Calculated properties

At the DFT (PBEsol) level, In4GaAs5 (#160) shows a bulk modulus of 57 GPa.
According to DFT (PBE), the (001) facet of AuCuSn2 (#58) (8.8 Å film) (remark: doubtful) has a density of states within about 0.2 eV of the Fermi level of 0.375 states/eV per atom.
At the PBE+D3(BJ) level, In2SeS (R3m) shows a lowest optical phonon at the zone centre (negative if imaginary) of 41.54 cm⁻¹.
At the DFT (PBEsol) level, the (010) facet of Zr3TiN2 (#38) (11.5 Å film) shows a work function of 3.39 eV.
Experimentally, SnO2 (P42/mnm) has a volume of 11.92 Å³/atom (diffraction). According to DFT-LDA, SnO2 (#154) has a volume of 15.4 Å³/atom.
At the DFT (PBE) level, Ta-site Ti in TaNbCo6 (#123) (1 in 4) shows a substitution energy of -0.11 eV.
At the DFT (PBE) level, a neutral Cu interstitial defect in Ge-III (24-atom cell) shows a largest shift of a host atom of 0.357 Å.
According to DFT (PBE), Zr-site Cu in HfZrO4 (#115) (1 in 4) has a lattice constant a of 3.623 Å, a lattice constant c of 5.105 Å and a mean distance from the doped site to its 4 nearest neighbours of 1.968 Å.